Computed values

compound; space group; functional; result; measured
TaPt2Se4STe; Cm; HSE06+D3(BJ); calculated VBM–CBM gap 0.00 eV; -
Mg3Hg2Te5; R3m; N12; harmonic mean of the directional hole effective masses 0.144 mₑ; -
Ge; Cmcm; rVV10; V/N 21.0 Å³ per atom; Ge (Fd-3m): volume = 22.63 Å³/atom (298 K, diffraction)
α-PbO2-type MgF2; -; evGW0@r²SCAN; calculated VBM–CBM gap 12.57 eV; MgF2 (P42/mnm): band gap = 12.2 eV